Calculated properties

According to DD-PBE0, BaSrCdAs2 (Cmc21) has a computed direct gap Eg,dir of 1.099 eV.

At the PBE0 level, Al2CaTe2Se2 (Pnc2) shows a computed direct gap Eg,dir of 3.564 eV.

At the DD-r2SCANH level, BaAl2Si2O8 (P-3) shows a computed direct gap Eg,dir of 9.101 eV.

At the HSE06 level, CdSc2O4 (R3m) shows a computed direct gap Eg,dir of 3.733 eV.

At the HSE12 level, Cd2AgBO4 (I-42m) (using the AgZn2BO4 cell parameters) shows a computed direct gap Eg,dir of 3.143 eV.

At the r2SCAN+D3(BJ) level, Bi3AsTe6 (R3m) shows a computed direct gap Eg,dir of 0.466 eV.

At the HSE06 level, AlGa3P2Sb2 (Cmm2) ([001] axis strained uniaxially by +1.5%) shows a computed direct gap Eg,dir of 0.928 eV, a strain energy Es of 1.416 meV atom⁻¹ and a uniaxial normal stress (compression negative) of 1.252 GPa.

According to AM05, CaBa3Se4 (Cmmm) (using the Ba3CaTe4 cell parameters) has a computed direct gap Eg,dir of 2.166 eV.

At the r2SCAN+rVV10 level, 1T-HfS2 (P-3m1) (+1.2% uniaxial strain along [1-100]) shows a computed direct gap Eg,dir of 2.176 eV.

According to HSE06, InGa4PSb4 (I-4) has a computed direct gap Eg,dir of 0.857 eV.

At the WC level, ZnCd3S3Te (R3m) shows a computed direct gap Eg,dir of 0.641 eV.

At the PBEsol level, Al5GaPAs5 (P3m1) shows a computed direct gap Eg,dir of 1.250 eV.

As measured, V2O5 (Pmmn) has a smallest direct gap of 2.3 eV (powder, diffuse reflectance). According to DD-r2SCANH, V2O5 (Fdd2) has a computed direct gap Eg,dir of 6.144 eV.

According to PBEsol, Al2In2P3As (P3m1) (using the Ga2Al2P3As cell parameters) has a computed direct gap Eg,dir of 1.359 eV.

At the M08-SO level, TlMgO6I (P312) (at a pressure of 4 GPa) shows a computed direct gap Eg,dir of 5.649 eV.

At the LAK level, Ca2NI (P63/mmc) (at 1 GPa) shows a computed direct gap Eg,dir of 2.963 eV.

At the r2SCAN level, Hg3BeTeS3 (R3m) ([1-100] axis strained uniaxially by -0.8%) shows a computed direct gap Eg,dir of 0.784 eV.

At the DD-RSH-CAM level, MgBi2HfO6 (R3) (+3% shear strain between [11-20] and [0001]) shows a computed direct gap Eg,dir of 5.375 eV.

At the M06-SX level, Rb2HgGeSe4 (I-42m) shows a computed direct gap Eg,dir of 2.912 eV.

In experiments on ZnGeAs2 (I-42d), the band gap is 1.15 eV (chalcopyrite, 300 K). According to LC-ωPBE, chalcopyrite ZnGeAs2 (I-42d) has a computed direct gap Eg,dir of 5.809 eV.

According to HSE06, CuAg2PS4 (I-4) has a computed direct gap Eg,dir of 2.523 eV and a harmonic average of the effective mass of holes over crystal directions of 0.837 m_e.

At the HSE06 level, SnIn2CdO6 (R3) ([1-100] axis strained uniaxially by -1.5%) shows a computed direct gap Eg,dir of 2.617 eV.

When unstrained CdTe (F-43m) is measured, the band gap is 1.44 eV (298 K). At the PBEsol level, CdTe ([111] axis strained uniaxially by +1%) shows a computed direct gap Eg,dir of 0.587 eV.

Measurements on Al0.75Ga0.25N (alloy, wurtzite, P63mc) find a band gap of 5.25 eV (film, 300 K, deep-UV photoluminescence). At the HSE06 level, Al3GaN4 (R3m) ((0001) biaxial strain, ε = -2%) shows a computed direct gap Eg,dir of 4.590 eV.

At the evGW0@r2SCAN level, PdP2 (C2/c) shows a computed direct gap Eg,dir of 0.907 eV.

At the TASK level, MgCd4Se5 (I-4m2) shows a computed direct gap Eg,dir of 2.352 eV.

According to HSE06, SrZnOTe (P63mc) has a computed direct gap Eg,dir of 2.890 eV.

As measured, Zn4CdS5 (alloy, F-43m) has a band gap of 3.25 eV (film, 190 nm, optical absorption). According to r2SCAN, Zn4CdS5 (R3m) has a computed direct gap Eg,dir of 2.118 eV.

As measured, ZnO (wurtzite, P63mc) has a band gap of 3.37 eV (bulk). According to HSE06, rock-salt ZnO has a computed direct gap Eg,dir of 3.960 eV.

According to DD-r2SCANH, Ga4CdP4Se (R3m) ([0001] axis strained uniaxially by +1%) has a computed direct gap Eg,dir of 2.219 eV.

According to HSE06, Zn3YN3 (P63/mmc) has a computed direct gap Eg,dir of 1.823 eV.

According to RS-DDH, SnMgBaSe4 (P4/nbm) (using the BaMgTiSe4 cell parameters) has a computed direct gap Eg,dir of 3.020 eV.